Simulation summary

Formula & Space group & System & Method & Atomic volume [Å^3/atom] & experiment \\
\hline
NiAs-type RhBi & #194 & - & BEEF-vdW & 22 & volume = 20.55 Å³/atom (diffraction) \\
yttrium copper hafnium sulfide (YCuHfS₄) & #74 & - & PBEsol & 21 & - \\
Ti₂TaS₅Se & #156 & - & r2SCAN+D3(BJ) & 20 & - \\
copper zinc bromide (Cu₂ZnBr₄) & #111 & at 4.5 GPa & PET-OMAD-S (machine-learned potential) & 22 & - \\
TiMnIr₈ intermetallic & #83 & - & HSE06 & 14 & - \\
Ba₂SrPbTe₂S₂ & #10 & - & PET-MAD-S 1.6 (machine-learned potential) & 35 & - \\
Nb3TiRh2 & P4mm & - & r2SCAN+SOC & 16 & - \\
BaMg2S3 & Immm & - & SevenNet-l3i5 (machine-learned potential) & 23 & - \\
lithium cadmium aluminum selenide (LiCd₂AlSe₄) & #82 & at 2 GPa & LDA & 24 & - \\
Au3Ag & Pmm2 & - & PBEsol & 17 & - \\
barium strontium molybdenum oxide (BaSrMo₂O₈) & #6 & (100)-plane biaxial strain: +1.6% & r2SCAN+SOC & 17 & - \\
cesium sodium palladium hydride (CsNaPdH₂) & #107 & (001)-plane biaxial strain: -0.75% & LDA & 20 & - \\
calcium silver arsenide (CaAgAs) & #216 & - & PET-OMAD-S (machine-learned potential) & 23 & CaAgAs (P-62m): volume = 21.32 Å³/atom (diffraction) \\
palladium silver nitride (PdAgN₂) & #194 & - & PBEsol & 12 & - \\
YAg2In & I4/mmm & - & PBEsol & 20 & YAg2In (Fm-3m): volume = 20.66 Å³/atom (diffraction) \\
SnPbGe4 & Imm2 & - & PBEsol & 27 & - \\
Li₃SeO₄F & #215 & - & r2SCAN & 11 & - \\
GaCu₃ intermetallic & #221 & - & LAK & 13 & - \\
titanium niobium carbide (TiNbC) & #109 & - & r2SCAN+SOC & 14 & - \\
Ba₂Zn₂SiSn & #187 & - & r2SCAN & 29 & - \\
HgSbP & #8 & [010] axis strained uniaxially by -1.6% & r2SCAN+D3(BJ) & 28 & - \\
KNaBaSn intermetallic & #216 & - & r2SCAN & 36 & - \\
hafnium titanium sulfide (Hf₂TiS₆) & #164 & - & rev-vdW-DF2 & 21 & - \\
zirconium selenide (Zr₂Se) & #164 & - & PBEsol & 21 & Zr2Se (Pnnm): volume = 19.98 Å³/atom (diffraction) \\